ordered Cd0.25Zn0.75O (Amm2, No. 38), -0.5% isotropic strain within the (001) plane by PET-OMAD-S (machine-learned potential) → volume 12.8 A^3/atom
CoIrNi2Si4 (Pm, No. 6) by PW91 → density of states within about 0.2 eV of the Fermi energy 0.365 states/eV per atom
SbMnO3 (I4mm, No. 107) by DFT-r2SCAN → total magnetic moment per atom 0.00 μB per atom
ordered In0.5Ga0.5S (P-6m2, No. 187), uniaxial strain ∥ [0001]: -3% by PBE+D3(BJ) (remark: doubtful) → ε_s 9.9
cubic BAs by DFT-PBE → unit cell dimension a 4.820 Å, D_calc 5.087 g cm⁻³, mean distance to the closest neighbouring atom 2.087 Å [lab value: a = 4.778 Å (cubic), density = 5.22 g/cm³]
ordered HgSe0.5Te0.5 (P3m1, No. 156) by PET-OMat-S (machine-learned potential) → C44 11.55 GPa, ν (Hill average) 0.336, longitudinal wave speed c_L in a polycrystal 2.669 km s⁻¹, transverse sound velocity v_t of the polycrystalline aggregate 1.327 km s⁻¹, θ_D from elastic constants 137.0 K
LiAgAu2Cl8 (P-1, No. 2) by SevenNet-0+D3(BJ) (machine-learned potential) (remark: without LO-TO splitting) → maximum zone-center phonon frequency (no LO-TO splitting) 321 cm⁻¹
ZrTiSi2 (Cmmm) by DFT-PBE → formation energy per atom -0.51 eV atom⁻¹
defect chalcopyrite HgGa2S4 (I-4), +2% uniaxial strain along [001] by CHGNet 0.3.0 (machine-learned potential) → volume 23.9 A^3/atom [lab value: unstrained HgGa2S4 (I-4): volume = 22.21 Å³/atom (diffraction)]
ordered Sr2Mo0.5W0.5CrO6 (I4/mmm, No. 139) by DFT (LDA) (remark: not the ground state) → density of states within about 0.4 eV of the Fermi energy 0.328 states/eV per atom, spin polarization P close to the Fermi level 28.13 %, highest spin magnetic moment among all atomic sites 2.083 Bohr magnetons
ScGe2SbS5, sheet, +2% uniaxial strain along a shortest lattice vector by DFT (LDA) → calculated band gap 0.83 eV
HfTa (R-3m, No. 166) by r2SCAN+rVV10 → density of states within about 0.2 eV of the Fermi energy 1.221 states/eV per atom, Fermi velocity averaged over the Fermi surface 5.291 10⁵ m/s
Sc3In2GaN6 (C2/m) by DFT-PBEsol → calculated smallest valence-to-conduction band gap at the same k-point 0.830 eV
ordered Ge0.5Si0.5O2 (P2_1, No. 4) by MACE-MPA-0+D3(BJ) (machine-learned potential) → volume 14.5 A^3/atom
ZrN (P6_3/mmc, No. 194) by DFT (LDA) → density of states within about 0.2 eV of the Fermi energy 0.260 states/eV per atom
ordered Ta0.5Nb1.5CN (I4/mmm, No. 139), under biaxial strain of -1.5% in the (001) plane, other dimensions fixed by DFT-PBEsol → calculated band gap 0.00 eV
Rb3Y2P3 (R-3m, No. 166) by PET-OMAD-S (machine-learned potential) → volume 41.3 A^3/atom
Ca2GaVO6 (P2_1/c, No. 14) by DFT-PBE → formation energy per atom -2.51 eV atom⁻¹
MoS2, two-dimensional crystal by HSE06+SOC → calculated band gap 2.26 eV
trigonal FePO4, -1% isotropic strain within the (11-20) plane by DFT-PBEsol (remark: not the ground state) → unit cell dimension a 5.075 Å, c-axis length 11.20 Å, D_calc 2.986 g cm⁻³, mean distance to the closest neighbouring atom 1.595 Å, distance from phosphorus to the closest atom in its first coordination shell 1.542 Å, longest P–neighbour distance in the first coordination sphere 1.545 Å [lab value: unstrained FePO4 (P3121): a = 5.027, c = 11.234 Å (293 K, diffraction); unstrained FePO4 (α, trigonal, P3121): density = 3.02 g/cm³]
ScNbO4 (P-4m2), at 8 GPa by GLLB-SC (remark: doubtful) → electron band mass 0.93 m_e
B2 W0.5Mo0.5 (Pm-3m, No. 221), uniaxial strain ∥ [111]: -1.5% by EAM (force field) → lowest Γ-point phonon frequency excluding acoustic modes (imaginary reported as negative) 191.7 cm⁻¹
K2SnCl6 (Fm-3m), -1.2% uniaxial strain along [110] by DFT (LDA) → D_calc 3.069 g cm⁻³, mean distance to the closest neighbouring atom 2.624 Å, distance from chlorine to the closest atom in its first coordination shell 2.412 Å, longest Cl–neighbour distance in the first coordination sphere 2.418 Å, mean lateral strain ε_lat 0.345 % [lab value: unstrained K2SnCl6 (cubic, Fm-3m): density = 2.71 g/cm³]
ordered In0.75Ga0.25Te0.875S0.125 (Amm2, No. 38), uniaxial strain ∥ [100]: -1% by DFT-r2SCAN → longest S–neighbour distance in the first coordination sphere 2.494 Å, mean lateral strain ε_lat 0.277 %